Calculated properties

Compound  Space group  experimental value  Method  Remark  Volume [Å³/atom]
hexagonal NbTaN$_{2}$  P$\bar{6}$m2, no. 187  -  GGA-PBE  -  10.9
InZnSiN3  Cc  -  r2SCAN meta-GGA  -  11.8
orthorhombic TaTiSi$_{4}$  Amm2, no. 38  -  GGA-PBEsol  -  14.2
orthorhombic Au$_{4}$AgSr  Cmmm, no. 65  -  GGA-PBE  -  21.9
trigonal bismuth triiodide  P$\bar{3}$1m, no. 162  BiI3 (R-3): volume 42.23 Å³/atom (diffraction)  PBE+D3(BJ)  -  42.3
monoclinic AlIn$_{2}$ScO$_{6}$  Cm, no. 8  -  MACE-MPA-0 (machine-learned potential)  -  12.2
triclinic Zr$_{2}$TiHfO$_{8}$  P1, no. 1  -  GGA-PBEsol  doubtful: this method may have relaxed the cell to another structure than the given one  11.1
chalcopyrite-type zinc germanium phosphide  -  volume 20.05 Å³/atom (diffraction)  GGA-PBE  -  20.6
tetragonal niobium phosphide  I4$_{1}$md, no. 109  -  MACE-MPA-0 (machine-learned potential)  -  15.5
C54 titanium disilicide  Fddd, no. 70  volume 14.14 Å³/atom (diffraction)  GGA-PBE  -  14.2
In2AlGaS6  R3  -  GGA-PBE  -  20.4
rhombohedral Pd$_{2}$KO$_{3}$  R$\bar{3}$m, no. 166  volume 16.66 Å³/atom (293 K, diffraction)  MACE-MPA-0 (machine-learned potential)  -  17.4
monoclinic Bi$_{5}$SbSeTe$_{8}$  Cm, no. 8  -  PBE+D3(BJ)  -  32.5
rhombohedral Sb  R-3m  volume 30.20 Å³/atom (diffraction)  PET-OMAD-S (machine-learned potential)  -  29.8
LaLuO3  P3m1  -  MACE-MPA-0+D3(BJ) (machine-learned potential)  -  14.3
GeSiO4  Pmn21  -  GGA-PBEsol  -  8.7
orthorhombic Al$_{2}$Ga$_{3}$Sb$_{5}$  Imm2, no. 44  -  PET-OMAD-S (machine-learned potential)  -  28.8
orthorhombic ZnMg$_{3}$O$_{4}$  Cmmm, no. 65  -  SevenNet-0 (machine-learned potential)  -  9.8
monoclinic Al$_{3}$GaInAs$_{5}$  Cm, no. 8  -  vdW-DF2  -  26.6
tetragonal Mo$_{2}$W$_{2}$Ta  I4/mmm, no. 139  -  GGA-PBE  -  16.3
monoclinic WNbS$_{2}$Se$_{2}$  Pm, no. 6  -  r²SCAN+rVV10  -  20.1
α-Ga2O3  R-3c  Ga2O3 (C2/m): volume 10.44 Å³/atom (273 K, diffraction)  GGA-PBEsol  -  9.7
B2 MgAg  Pm-3m  volume 16.85 Å³/atom (diffraction)  GGA-PBEsol  -  17.7
tetragonal SnRuSr$_{2}$O$_{6}$  I4/m, no. 87  -  SevenNet-0 (machine-learned potential)  not the ground state  13.3
monoclinic silica  P2$_{1}$, no. 4  SiO2 (P3221): volume 13.03 Å³/atom (diffraction)  Vashishta (force field)  -  14.4
CdZn4Se5  I-4m2  -  DFT-LDA  -  22.7
monoclinic Rh$_{5}$Ru  C2/m, no. 12  -  PET-OMat-S (machine-learned potential)  -  14.0
rhombohedral Sn$_{2}$MgCdO$_{6}$  R3, no. 146  -  GGA-PBE  -  12.6
orthorhombic In$_{5}$P$_{2}$As$_{2}$Sb  Imm2, no. 44  -  PBE+D3(BJ)  -  28.7
hexagonal TaTiSi$_{2}$  P$\bar{6}$m2, no. 187  -  GGA-PBEsol  -  15.2
triclinic GaSc$_{3}$YN$_{5}$  P1, no. 1  -  SevenNet-l3i5 (machine-learned potential)  -  12.0
orthorhombic CoFeB  Ima2, no. 46  -  PET-OMat-S (machine-learned potential)  -  8.9